{"compound": "rhombohedral HfGe2N4", "space_group": "R3m", "method": "DFT-PBE", "remark": "doubtful: it includes the strain energy of another functional's geometry", "formation energy from the elements [eV per atom]": -0.46}
{"compound": "Al2O3", "space_group": "P3121", "system": "(0001) surface, 5.5 Å film", "method": "DFT-PBEsol", "γ_surf [J m⁻²]": 1.47, "measured": "Al2O3 (phase not stated): mean surface energy 0.905 J/m² (polycrystal)"}
{"compound": "hexagonal MoTaSe4", "space_group": "P-6m2", "system": "neutral Mo monovacancy (VMo), (0001)-oriented, in-plane biaxial strain of -0.75%, supercell size 24 atoms", "method": "PBE+D3(BJ)", "average nearest-neighbor outward relaxation at the defect site [Å]": -0.031, "largest displacement magnitude among host-lattice atoms [Å]": 0.036}
{"compound": "Sc5Al2N7", "space_group": "R-3m", "method": "DFT (r2SCAN)", "calculated widest DOS gap near the Fermi level EF [eV]": 0.502, "calculated energy gap between occupied and unoccupied states [eV]": 0.502}
{"compound": "orthorhombic PtRhO4", "space_group": "Pmmm", "method": "DFT-PBE", "atomic volume [Å^3/atom]": 11.0}
{"compound": "hexagonal WN", "space_group": "P63/mmc", "method": "MACE-MPA-0 (machine-learned potential)", "formation energy from the elements [eV per atom]": -0.22, "measured": "WN (δ, WC-type, P-6m2): formation enthalpy -24.5 kJ/mol (298 K)"}
{"compound": "monoclinic Si5C3Ge2", "space_group": "C2", "system": "neutral C monovacancy (VC) (site 1 of 2), 30-atom cell, chemical potentials of the pure elements", "method": "SevenNet-l3i5 (machine-learned potential)", "defect formation enthalpy ΔHf [eV]": 0.50}
{"compound": "ZrGeO4", "space_group": "Cmmm", "system": "(010) surface, 13.5 Å film", "method": "HSE06@PBE", "CBM depth below vacuum [eV]": 5.69}
{"compound": "monoclinic CSi5", "space_group": "C2/m", "method": "DFT (r2SCAN)", "remark": "doubtful: it includes the strain energy of another functional's geometry", "formation energy from the elements [eV per atom]": 0.22}
{"compound": "wurtzite CdTe(11-20) surface", "system": "slab thickness = 11.7 Å", "method": "PBE0@PBE", "calculated minimum direct energy gap [eV]": 2.719, "measured": "CdTe (P63mc): band gap 1.47 eV (film, UV-Vis absorption)"}
{"compound": "zinc-blende AlP", "space_group": "F-43m", "method": "DFT-PBEsol", "calculated widest DOS gap near the Fermi level EF [eV]": 1.480, "calculated energy gap between occupied and unoccupied states [eV]": 1.480, "measured": "band gap 2.45 eV (300 K)"}
{"compound": "rhombohedral NbSiC2", "space_group": "R3m", "method": "DFT-PBE", "density of electronic states g(E) within roughly 0.4 eV on either side of the Fermi level [states/eV per atom]": 0.407}
{"compound": "cubic AlN", "space_group": "F-43m", "method": "HSE06@PBE", "calculated band-gap energy [eV]": 4.59, "measured": "band gap 5.4 eV (zincblende, indirect)"}
{"compound": "tetragonal Al3PAs2(100) surface", "space_group": "I-4m2", "system": "slab thickness = 4.0 Å", "method": "HSE06@PBE", "calculated band-gap energy [eV]": 2.80}
{"compound": "rhombohedral AlBiO3(11-20) surface", "system": "slab thickness = 10.7 Å", "method": "DFT-PBEsol", "calculated minimum direct energy gap [eV]": 2.274}
{"compound": "TiN", "space_group": "I4/mmm", "system": "C substituting for N, under +0.75% of biaxial strain in the (001) plane, 1 in 16", "method": "DFT (r2SCAN)", "substitutional energy [eV]": 1.60}
{"compound": "WSiGe", "space_group": "Cmmm", "system": "(010) surface, 15.9 Å film", "method": "DFT (r2SCAN)", "E_vac − EF [eV]": 4.39}
{"compound": "hexagonal GaInSe2", "space_group": "P63mc", "method": "r²SCAN+D3(BJ)", "remark": "doubtful: it includes the strain energy of another functional's geometry", "formation energy from the elements [eV per atom]": -0.65}
{"compound": "TaMoS2Se2", "space_group": "P3m1", "method": "PBE+D3(BJ)", "remark": "doubtful", "density of electronic states g(E) within roughly 0.4 eV on either side of the Fermi level [states/eV per atom]": 0.356}
{"compound": "alpha-quartz SiO2(0001) surface", "space_group": "P3221", "system": "slab thickness = 7.3 Å", "method": "hybrid DFT (HSE06)", "calculated band-gap energy [eV]": 5.36, "measured": "bulk SiO2 (quartz, P3121): band gap 9.0 eV (approximate)"}
{"compound": "GaAl5As6", "space_group": "Cm", "method": "DFT-PBE", "unit cell dimension a [Å]": 15.05, "lattice parameter b [Å]": 4.054, "length of lattice vector c [Å]": 9.670}
{"compound": "trigonal GeSi3C3Sn", "space_group": "P3m1", "system": "N incorporated on the C sublattice (NC) (next to 3 Si and 1 Sn), with 8.33% nitrogen", "method": "DFT (r2SCAN)", "unit cell dimension a [Å]": 3.389, "length of lattice vector c [Å]": 11.37, "average nearest-neighbor distance at the 4-coordinate dopant site [Å]": 2.109, "ΔV/V (per-atom volumes) [%]": 0.291}
{"compound": "monoclinic Al2In2N3As(010) surface", "space_group": "Cm", "system": "slab thickness = 8.8 Å", "method": "DFT-PBEsol", "CBM depth below vacuum [eV]": 4.45}
{"compound": "tetragonal Zn2Sc", "space_group": "I41/amd", "method": "PET-OMat-S (machine-learned potential)", "remark": "without LO-TO splitting", "top zone-centre optical mode [1/cm]": 255}
{"compound": "rhombohedral GaCu2Ba", "space_group": "R-3m", "method": "DFT-PBE", "unit cell dimension a [Å]": 4.341, "length of lattice vector c [Å]": 17.16, "calculated density [g cm⁻³]": 5.943, "average distance from each atom to its closest neighbor [Å]": 2.699, "shortest nearest-neighbor distance [Å]": 2.530}
{"compound": "trigonal AlGaSc2N4", "space_group": "P3m1", "system": "neutral N self-interstitial (N_i), 32-atom cell, chemical potentials of the pure elements", "method": "DFT-PBE", "remark": "doubtful: it includes the strain energy of another functional's geometry", "defect formation enthalpy ΔHf [eV]": 2.91}
{"compound": "1T-TiSe2", "space_group": "P-3m1", "system": "neutral Ti self-interstitial (Ti_i), 27-atom supercell, Ti-rich conditions", "method": "MACE-MPA-0 (machine-learned potential)", "remark": "doubtful: it includes the strain energy of another functional's geometry", "defect formation enthalpy ΔHf [eV]": -1.77}
{"compound": "layered perovskite Cs3Sb2Br9", "system": "Sn incorporated on the Sb sublattice (SnSb), substituted fraction x = 1/4", "method": "DFT-PBE", "remark": "doubtful: the moment doesn't fit the electron count, so bands are partly filled on this k-mesh", "net spin magnetisation per cell [μ_B]": 0.776, "maximum local spin moment [μ_B]": 0.138}
{"compound": "C54-TiSi2(001) surface", "system": "slab thickness = 8.6 Å", "method": "DFT-PBE", "E_vac − EF [eV]": 3.67, "measured": "TiSi2 (Fddd): work function 3.95 eV"}
{"compound": "CsCl-type LaZn", "space_group": "Pm-3m", "method": "DFT (r2SCAN)", "atomic volume [Å^3/atom]": 26.4, "measured": "volume 26.37 Å³/atom (diffraction)"}
{"compound": "hexagonal Ti4GaC2Bi", "space_group": "P-6m2", "system": "neutral Bi monovacancy (VBi), 32-atom cell, chemical potentials of the pure elements", "method": "MACE-MPA-0 (machine-learned potential)", "defect formation enthalpy ΔHf [eV]": 0.24}
{"compound": "monoclinic Ni3Fe2", "space_group": "C2/m", "method": "MACE-MPA-0 (machine-learned potential)", "B0 [GPa]": 183}